Simulation summary

Formula, Symmetry, System, Functional, Remark, Result, experiment
ordered YSc₁.₅Ga₀.₅N₃, "P3m1, No. 156", -, DFT-PBEsol, -, ΔE_f -1.64 eV per atom, -
ordered LiTa₀.₅Nb₀.₅O₃, "R3, No. 146", uniaxial strain ε = +1.6% along [11̄00], DFT-PBEsol, -, strain energy E_s 1.314 meV atom⁻¹; stress along the uniaxial loading direction (positive for tension) 2.891 GPa, -
TiZrMgO₅, "Amm2, No. 38", [100]–[010] shear strain: +1.5%, DFT-r2SCAN, doubtful, m_e* 2.94 mₑ, -
SiCO₄, "P2₁, No. 4", -, DFT-r2SCAN, -, unit-cell parameter a 4.357 Å; b-axis length 7.451 Å; c 4.481 Å; crystallographic density D_x 2.718 g/cm^3; average nearest-neighbor distance ⟨d_NN⟩ 1.413 Å; β angle of the conventional unit cell 119.0 °, -
ordered Al₀.₅Sc₀.₂₅In₀.₂₅N, "P2/m, No. 10", -, DFT-PBEsol, -, volume 10.1 Å³ per atom, -
Nb₃Ta₃As₂P₄, "Cm, No. 8", "(001) biaxial strain, ε = -1%", DFT-PBE, -, first-shell P bond distance (max.) 2.571 Å; (001) out-of-plane strain 0.903 %, -
Al₆Cu₂Ru, "I4/mmm, No. 139", -, WC, -, computed energy band gap 0.00 eV, -
ordered Hf₀.₂₅Zr₀.₇₅Si, "Pmmm, No. 47", keeping the HfTi₃Si₄ lattice, DFT-PBEsol, -, DOS within ~0.2 eV of E_F 0.385 states/eV per atom, -
ordered Ge₀.₅Sn₀.₅O₂, "P2₁/c, No. 14", "(001) biaxial strain, ε = +1.6%", HSE06@PBE, -, computed direct band gap 2.319 eV, -
Pb₂AlPd₃Br₂, "Imm2, No. 44", -, optB88-vdW, -, volume 25.7 Å³ per atom, -
fluorite-type CoSi2, Fm-3m, +1.6% biaxial strain in the (110) plane, PET-MAD-S 1.6 (machine-learned potential), -, strain energy E_s 4.541 meV atom⁻¹; ⟨σ_∥⟩ (tension positive) 3.554 GPa, -
BiLiCs₂Cl₆, "Fm3̄m, No. 225", at 4 GPa, DFT-PBEsol, -, volume 25.5 Å³ per atom, -
Al₄ScYN₆, "Cm, No. 8", "(001) biaxial strain, ε = +1.5%", DFT-r2SCAN, -, hole effective mass (harmonic mean over directions) 0.539 mₑ; strain energy E_s 3.174 meV atom⁻¹; ⟨σ_∥⟩ (tension positive) 3.688 GPa, -
RuO2, Pa-3, -, DFT-PBE, -, DOS within ~0.4 eV of E_F 0.539 states/eV per atom, -
VLiNCl, "P6̄m2, No. 187", -, PBE+D3(BJ), -, ΔE_f -0.86 eV per atom, -
ordered Al₀.₇₅In₀.₂₅N, "I4/mmm, No. 139", uniaxial strain ε = +1.2% along [001], DFT-r2SCAN, -, computed direct band gap 4.098 eV, -
ordered HfGe₀.₅Si₀.₅O₄, "Cmm2, No. 35", [001]–[100] shear strain: +5.4%, DFT-PBE, -, computed direct band gap 2.822 eV, -
MgCdZnTe3, P3m1, -, HSE06@PBE, -, computed energy band gap 1.68 eV, -
TlYOSe, "Pmm2, No. 25", "(010) biaxial strain, ε = +0.8%", DFT-PBE, -, hole effective mass (harmonic mean over directions) 0.580 mₑ; strain energy E_s 0.658 meV atom⁻¹; ⟨σ_∥⟩ (tension positive) 0.477 GPa, -
Ga₇Mo, "Fm3̄m, No. 225", -, DFT-PBEsol, doubtful, crystallographic density D_x 7.562 g/cm^3, -
Co₂Sr₂O₅, "Cc, No. 9", -, PBE+U, -, maximum site-projected spin moment 2.920 μB, "SrCoO2.5 (Ima2): ordered moment 3.12 μB (for Co, give or take 0.13, the larger of two, on the octahedral site, at 10 K, by neutron diffraction, on a powder)"
Al₂BiLuO₆, "Fm3̄m, No. 225", at 3 GPa, DFT-PBE, -, volume 10.4 Å³ per atom, -
Bi₂In₂Ni₃, "C2/m, No. 12", "(100) biaxial strain, ε = +4.5%", AM05, -, DOS within ~0.2 eV of E_F 0.594 states/eV per atom, -
NiMnFe₂, "P4/mmm, No. 123", -, MACE-MPA-0 (machine-learned potential), -, compression modulus 158 GPa, -
TiSnVSe₆, "P3m1, No. 156", -, DFT-PBE, -, DOS within ~0.2 eV of E_F 0.384 states/eV per atom; spin polarisation of the electronic states near the Fermi level 48.41 %; maximum site-projected spin moment 1.733 μB, -
MoCrCN, "P3m1, No. 156", "(0001) biaxial strain, ε = +1%", DFT-PBEsol, -, electronic density of states at the Fermi level N(E_F) 0.736 states/eV per atom; average electron speed at the Fermi level 2.198 10⁵ m/s; spin polarisation of the electronic states near the Fermi level 47.65 %; maximum site-projected spin moment 0.758 μB; strain energy E_s 1.307 meV atom⁻¹; ⟨σ_∥⟩ (tension positive) 1.804 GPa, -
Cd₂Sn₂MgS₅, "Imm2, No. 44", "(010) biaxial strain, ε = -0.8%", DFT-PBEsol, -, first-shell S bond distance (max.) 2.854 Å; (010) out-of-plane strain 0.472 %, -
H₂CdO₂, "P3̄m1, No. 164", -, DFT (LDA), -, mean clamped-ion dielectric constant 3.707; mean long-wavelength refractive index 1.925; birefringence Δn (n_e − n_o) -0.227; lowest q = 0 optical phonon frequency ν_opt (minus sign if imaginary) 252.8 cm⁻¹, "refractive index 1.802 (at 589 nm, in the basal plane)"
Hg₂La, "P6/mmm, No. 191", "(0001) biaxial strain, ε = -3%", r2SCAN+SOC, -, DOS within ~0.2 eV of E_F 0.707 states/eV per atom; average electron speed at the Fermi level 4.449 10⁵ m/s, -
In₂NP, "P3m1, No. 156", -, DFT-PBE, -, volume 21.0 Å³ per atom, -
Al₈Cu₃Ir, "C222, No. 21", "(001) in-plane biaxial strain of +3%, no out-of-plane cell relaxation", MACE-MPA-0 (machine-learned potential), -, strain energy E_s 21.58 meV atom⁻¹; ⟨σ_∥⟩ (tension positive) 6.881 GPa, -
Ga₃P₂As, "P3m1, No. 156", [11̄00]–[0001] shear strain: +3.6%, PW91, -, hole effective mass (harmonic mean over directions) 0.177 mₑ, -